DFT results

Task: estimate the DFT (PBEsol) result for tetragonal TaMo₈ (I4/mmm).
Answer: electronic density of states near the Fermi level (within about 0.2 eV) 0.519 states/eV per atom, G_VRH 129.3 GPa, VRH Young's modulus 335.2 GPa, C11 491.0 GPa, C12 165.1 GPa and C13 164.3 GPa

Task: estimate the optB88-vdW result for rhombohedral Mo₂Si₃C₅ (R3m) (uniaxial [0001] strain of -1.5%).
Answer: electronic density of states near the Fermi level (within about 0.2 eV) 0.334 states/eV per atom

Q: What does r2SCAN meta-GGA give for NiAs-type NbS (P63/mmc)?
A: The electronic density of states near the Fermi level (within about 0.2 eV) is 0.650 states/eV per atom and the mean carrier speed at the Fermi energy is 5.362 10⁵ m/s.

Task: estimate the DFT-LDA result for tetragonal YCr₂Ga₂C (P4/mmm).
Answer: electronic density of states near the Fermi level (within about 0.2 eV) 0.664 states/eV per atom and highest spin magnetic moment among all atomic sites 0.000 Bohr magnetons

Q: What does LAK give for 3R-NbSe2 (R3m) (-1% biaxial strain in the (0001) plane)?
A: The electronic density of states near the Fermi level (within about 0.2 eV) is 0.863 states/eV per atom and the mean carrier speed at the Fermi energy is 2.440 10⁵ m/s.

Task: estimate the DFT-LDA result for C15 TaV₂.
Answer: electronic density of states near the Fermi level (within about 0.2 eV) 1.535 states/eV per atom

Task: estimate the HSE06 hybrid DFT result for WAg2Cu (P4/mmm) (remark: doubtful).
Answer: electronic density of states near the Fermi level (within about 0.2 eV) 0.396 states/eV per atom and mean carrier speed at the Fermi energy 5.559 10⁵ m/s

Q: What does OFR2 give for Al (aluminium) (uniaxial [111] strain of -1.2%)?
A: The electronic density of states near the Fermi level (within about 0.2 eV) is 0.371 states/eV per atom, the mean carrier speed at the Fermi energy is 14.68 10⁵ m/s, the intraband plasma frequency ω_p (isotropic average) is 12.24 eV, the Drude plasma frequency for light polarized in the basal plane is 12.36 eV, the c-axis Drude plasma frequency is 12.00 eV and the bulk resistivity × MFP, directional mean is 5.090 10⁻¹⁶ Ω m².
In the lab, unstrained Al (Fm-3m) shows a plasma energy of 14.76 eV (Drude fit to measurements, epsilon infinity taken as 1), a plasma energy of 14.76 eV (Drude parameter) and a product of resistivity and mean free path of 7.6 10⁻¹⁶ Ω m² (single crystal, by Fuchs' model, residual resistivity against thickness). In the lab, unstrained Al (fcc, Fm-3m) shows a plasma energy of 14.75 eV (optical).